First-principles data

Calculations on ordered RuGe0.5Si0.5 (space group P4/mmm, #123) with GGA-PBE yield a mean density of states in a window of roughly ±0.2 eV centred on EF of 0.145 states/eV per atom.
With r²SCAN, we obtain for TaNbCN (space group Pmm2) a mean density of states in a window of roughly ±0.2 eV centred on EF of 0.513 states/eV per atom.
With vdW-DF-cx, we obtain for SnNbMoSe6 (space group P3m1, #156) (external pressure of 8 GPa) a mean density of states in a window of roughly ±0.2 eV centred on EF of 0.390 states/eV per atom.
Calculations on bcc molybdenum with GGA-PBE yield a mean density of states in a window of roughly ±0.2 eV centred on EF of 0.638 states/eV per atom and a mean magnitude of the group velocity on the Fermi surface of 7.686 10⁵ m/s.
With GGA-PBEsol, we obtain for CrFePtNi (space group P4mm) a mean density of states in a window of roughly ±0.2 eV centred on EF of 0.989 states/eV per atom, a mean magnitude of the group velocity on the Fermi surface of 2.679 10⁵ m/s, an electron spin polarization in an energy window around EF of -14.65 % and a highest spin magnetic moment among all atomic sites of 2.729 Bohr magnetons.
With rev-vdW-DF2, we obtain for MoVS4 (space group P-6m2, #187) a mean density of states in a window of roughly ±0.2 eV centred on EF of 0.344 states/eV per atom, an electron spin polarization in an energy window around EF of -32.87 % and a highest spin magnetic moment among all atomic sites of 0.648 Bohr magnetons.
Calculations on GaVSe4 (space group Cmmm, #65) with GGA-PBEsol yield a mean density of states in a window of roughly ±0.2 eV centred on EF of 0.564 states/eV per atom and a highest spin magnetic moment among all atomic sites of 0.346 Bohr magnetons.
Calculations on Ti5CN4 (space group R-3m, #166) (under biaxial strain of -1% in the (11-20) plane) with GGA-PBEsol yield a mean density of states in a window of roughly ±0.2 eV centred on EF of 0.373 states/eV per atom, a strain-induced change in total energy of 3.761 meV/atom and a mean in-plane normal stress in the tension-positive convention of -6.276 GPa.
With DFT-LDA, we obtain for TiPtTe4 (space group P2/m) a mean density of states in a window of roughly ±0.2 eV centred on EF of 0.598 states/eV per atom.
With GGA-PBE, we obtain for Cs2OsCl3Br3 (space group Fmm2, #42) a mean density of states in a window of roughly ±0.2 eV centred on EF of 0.643 states/eV per atom, an electron spin polarization in an energy window around EF of -99.97 % and a highest spin magnetic moment among all atomic sites of 1.465 Bohr magnetons.
With GGA-PBE, we obtain for silicon-II a mean density of states in a window of roughly ±0.2 eV centred on EF of 0.365 states/eV per atom, a mean magnitude of the group velocity on the Fermi surface of 12.55 10⁵ m/s, an arithmetic mean of the Voigt and Reuss shear moduli of 55.91 GPa, a polycrystalline Young's modulus (Hill) of 143.1 GPa and a ΔE (vs. R-3 phase) of 129.6 meV/atom. Experiment gives Si (Fd-3m) a shear modulus of 66.6 GPa (isotropic aggregate from single-crystal elastic constants) and a Young's modulus of 160 GPa (300 K, nominal value).
Calculations on cubic Mn3Ga (space group Fm-3m) with GGA-PBE (remark: not the ground state) yield a mean density of states in a window of roughly ±0.2 eV centred on EF of 1.219 states/eV per atom, a mean magnitude of the group velocity on the Fermi surface of 1.496 10⁵ m/s, an electron spin polarization in an energy window around EF of 7.84 % and a highest spin magnetic moment among all atomic sites of 1.175 Bohr magnetons. When Mn3Ga (I4/mmm) is measured, the ordered moment is 2 μB (powder, for Mn, neutron diffraction).
Calculations on Ti3S5Se (space group P3m1, #156) with PBE+D3(BJ) yield a mean density of states in a window of roughly ±0.2 eV centred on EF of 0.206 states/eV per atom, an arithmetic mean of the Voigt and Reuss shear moduli of 34.09 GPa, a polycrystalline Young's modulus (Hill) of 81.58 GPa, an elastic modulus C11 of 140.1 GPa, an elastic modulus C12 of 27.84 GPa and an elastic modulus C13 of 13.18 GPa.
With PW91, we obtain for HfZr2TaSi4 (space group Pmm2) a mean density of states in a window of roughly ±0.2 eV centred on EF of 0.474 states/eV per atom.
Calculations on CaMoO3 (space group Cmcm, #63) (under biaxial strain of -4.5% in the (001) plane) with GGA-PBEsol yield a mean density of states in a window of roughly ±0.2 eV centred on EF of 0.393 states/eV per atom, a strain-induced change in total energy of 56.65 meV/atom and a mean in-plane normal stress in the tension-positive convention of -18.85 GPa.
Calculations on In2B2N3P (space group P3m1, #156) with DFT-LDA yield a mean density of states in a window of roughly ±0.2 eV centred on EF of 0.274 states/eV per atom.
With GGA-PBEsol, we obtain for rhombohedral antimony (space group R-3m, #166) (ε_[0001] = +2.4%, uniaxial) (remark: doubtful: the k-mesh, or the interpolation on it, may be too coarse) a mean density of states in a window of roughly ±0.2 eV centred on EF of 0.086 states/eV per atom.
With optB88-vdW, we obtain for PtPdGe2 (space group Pmn21, #31) a mean density of states in a window of roughly ±0.2 eV centred on EF of 0.284 states/eV per atom.
Calculations on Co4HfNbSi4 (space group Cmmm) with DFT-LDA yield a mean density of states in a window of roughly ±0.2 eV centred on EF of 0.472 states/eV per atom.
With r²SCAN, we obtain for MoRu2Ir2Al4 (space group P3m1, #156) a mean density of states in a window of roughly ±0.2 eV centred on EF of 0.702 states/eV per atom.
Calculations on ScRh (space group Pm-3m, #221) (in the unit cell of YRh) with r²SCAN yield a mean density of states in a window of roughly ±0.2 eV centred on EF of 0.480 states/eV per atom, an arithmetic mean of the Voigt and Reuss shear moduli of 31.93 GPa, a polycrystalline Young's modulus (Hill) of 81.19 GPa, an elastic modulus C11 of 115.5 GPa, an elastic modulus C12 of 31.11 GPa and an elastic modulus C44 of 26.47 GPa.
With PW91, we obtain for FeCo2Si (space group Fm-3m, #225) (under biaxial strain of +0.5% in the (001) plane) (remark: doubtful) a mean density of states in a window of roughly ±0.2 eV centred on EF of 0.981 states/eV per atom and an electron spin polarization in an energy window around EF of -60.87 %.
Calculations on Sc2Al2Sn (space group P4/mbm, #127) with r²SCAN yield a mean density of states in a window of roughly ±0.2 eV centred on EF of 0.403 states/eV per atom.
Calculations on Sr2MnFeO6 (space group P4/mmm, #123) with r²SCAN yield a mean density of states in a window of roughly ±0.2 eV centred on EF of 0.099 states/eV per atom, an electron spin polarization in an energy window around EF of 65.77 % and a highest spin magnetic moment among all atomic sites of 3.278 Bohr magnetons.
Calculations on HfTaTi2Si4 (space group Pmmm, #47) with DFT-LDA yield a mean density of states in a window of roughly ±0.2 eV centred on EF of 0.565 states/eV per atom.
With DFT-LDA, we obtain for BiVS4 (space group P2/m, #10) (in the unit cell of BiVSe4) a mean density of states in a window of roughly ±0.2 eV centred on EF of 0.440 states/eV per atom, a highest spin magnetic moment among all atomic sites of 0.100 Bohr magnetons and an electron spin polarization in an energy window around EF of 39.52 %.
With GGA-PBE, we obtain for manganese telluride (MnTe) (space group P63/mmc, #194) (under biaxial strain of +1.5% in the (11-20) plane) (remark: doubtful) a mean density of states in a window of roughly ±0.2 eV centred on EF of 0.296 states/eV per atom.
With RPBE, we obtain for LaFeO3 (space group Pm-3m) a mean density of states in a window of roughly ±0.2 eV centred on EF of 0.482 states/eV per atom, an electron spin polarization in an energy window around EF of -63.84 % and a highest spin magnetic moment among all atomic sites of 2.444 Bohr magnetons. When LaFeO3 (Pnma) is measured, the ordered moment is 4 μB (for Fe, 290 K, neutron powder diffraction).
Calculations on BaHgBi (space group P63/mmc, #194) (external pressure of 1 GPa) with r²SCAN yield a mean density of states in a window of roughly ±0.2 eV centred on EF of 0.461 states/eV per atom.
Calculations on CoNi2 (space group P-3m1, #164) (sheared by +6.75% between the [1-100] and [0001] axes) with DFT-LDA yield a mean density of states in a window of roughly ±0.2 eV centred on EF of 1.206 states/eV per atom, a mean magnitude of the group velocity on the Fermi surface of 3.033 10⁵ m/s, an electron spin polarization in an energy window around EF of -74.39 % and a highest spin magnetic moment among all atomic sites of 1.755 Bohr magnetons.
With GGA-PBE, we obtain for Cd3B2Pb3C2 (space group P-6m2, #187) (external pressure of 4 GPa) a mean density of states in a window of roughly ±0.2 eV centred on EF of 0.380 states/eV per atom.
With DFT-LDA, we obtain for nickel monoboride (NiB) (space group P63/mmc, #194) (in the unit cell of RhB) a mean density of states in a window of roughly ±0.2 eV centred on EF of 0.649 states/eV per atom, a mean magnitude of the group velocity on the Fermi surface of 3.850 10⁵ m/s and a highest spin magnetic moment among all atomic sites of 0.000 Bohr magnetons.